Simulation summary

| Crystal | Space group | Case | Method | Remark | Highest-frequency Γ mode without LO–TO splitting [1/cm] | experimental value |
|---|---|---|---|---|---|---|
| MgIn2SnAs4 | #121 | external pressure of 2 GPa | HSE06 | without LO-TO splitting | 305 | - |
| Cd3AsClI2 | #6 | - | MACE-MPA-0 (machine-learned potential) | without LO-TO splitting | 229 | - |
| Ta2V3 | #69 | external pressure of 8 GPa | r2SCAN | without LO-TO splitting | 268 | - |
| BiAlPAs | #9 | - | LDA | without LO-TO splitting | 413 | - |
| AuCu4 | #87 | - | PBEsol | without LO-TO splitting | 216 | - |
| wurtzite BP | P63mc | -1.2% uniaxial strain along [0001] | r2SCAN | without LO-TO splitting | 825 | unstrained BP (zinc blende, F-43m): highest zone-centre phonon = 794 cm⁻¹ (300 K, Raman scattering) |
| Cs2KAuF6 | #225 | - | MACE-MPA-0 (machine-learned potential) | without LO-TO splitting | 457 | - |
| Te2Se | P63mc | +1% uniaxial strain along [1-100] | r2SCAN+D3(BJ) | without LO-TO splitting | 202 | - |
| Be2SnGeAs4 | #82 | biaxially strained by -1% in the (001) plane | PET-OMat-S (machine-learned potential) | without LO-TO splitting | 538 | - |
| AcGaF6 | #166 | external pressure of 8 GPa | r2SCAN | without LO-TO splitting | 629 | - |
| Si3CGe2 | #119 | uniaxial [110] strain of -1.2% | r2SCAN | without LO-TO splitting | 593 | - |
| Sr2ZnO2Br2 | #12 | lattice fixed to that of Sr2ZnO2I2 | r2SCAN | without LO-TO splitting | 665 | - |
| Hf3TiC4 | Cmmm | - | PBEsol | without LO-TO splitting | 734 | - |
| YFe2Ga2C | #123 | biaxially strained by -1.5% in the (001) plane | PBEsol | without LO-TO splitting | 614 | - |
| Zr2MoAu | #225 | - | HSE06 | without LO-TO splitting | 191 | - |
| HfSiO4 | P63mc | on the lattice of TiSiO4 | r2SCAN | without LO-TO splitting | 1336 | unstrained HfSiO4 (I41/amd): highest zone-centre phonon = 1022 cm⁻¹ (powder, Raman spectroscopy) |
| Bi2Se3 (bismuth selenide) | #167 | lattice fixed to that of Bi2S3 | r2SCAN | without LO-TO splitting | 207 | unstrained Bi2Se3 (R-3m): highest zone-centre phonon = 173 cm⁻¹ (Raman) |
| Ca4Sn2SeS7 | #6 | - | r2SCAN | without LO-TO splitting | 329 | - |
| Cu7Si | Fm-3m | +1% uniaxial strain along [110] | GFN1-xTB (tight binding) | without LO-TO splitting | 166 | - |
| Li2MgCdBiSb | #25 | under +3.6% shear between [001] and [100] | PBEsol | without LO-TO splitting | 310 | - |
| NiPd5Ag2 | #10 | lattice fixed to that of Pd5PtAg2 | PET-OMat-S (machine-learned potential) | without LO-TO splitting | 204 | - |
| Nb3VC2N2 | Pmm2 | - | PBEsol | without LO-TO splitting | 724 | - |
| HfTi2Hg3 | P4/mmm | - | PBEsol | without LO-TO splitting | 200 | - |
| Cu2Si | #225 | - | HISS | without LO-TO splitting | 320 | - |
| AgInTe2 (silver indium telluride) | #121 | biaxially strained by +1% in the (110) plane | PBEsol | without LO-TO splitting | 212 | unstrained AgInTe2 (I-42d): highest zone-centre phonon = 168 cm⁻¹ (far-infrared reflectivity) |
| Mg2Cd3S4Te | #160 | lattice fixed to that of Mg2Zn3S4Te | PBEsol | without LO-TO splitting | 461 | - |
| Rb4OBrI | I4mm | - | r2SCAN+D3(BJ)-ATM | without LO-TO splitting | 252 | - |
| KGaSSe | #12 | - | rVV10 | without LO-TO splitting | 316 | - |
| Ag2CdVTe4 | #121 | uniaxial [001] strain of -1.5% | PBEsol | without LO-TO splitting | 273 | - |
| MgScPtRh | #216 | - | HSE06 | without LO-TO splitting | 303 | - |
| Ni3PdIn4 | #229 | - | MACE-MPA-0 (machine-learned potential) | without LO-TO splitting | 194 | - |
| MgAgCu2 | I-4m2 | - | EAM (force field) | without LO-TO splitting | 324 | - |